Computed values

B2 YRh (Pm-3m) | revPBE | heat of formation: -0.83 eV per atom [lab value: formation enthalpy = -152 kJ/mol]
DyNiSb (F-43m) | MS2 | heat of formation: -0.92 eV per atom